Benchmark for BiAuBr6 (P-1)

Volume. Calculations give 31.06 Å³/atom with r2SCAN+rVV10. In the lab it is 31.30 Å³/atom (diffraction).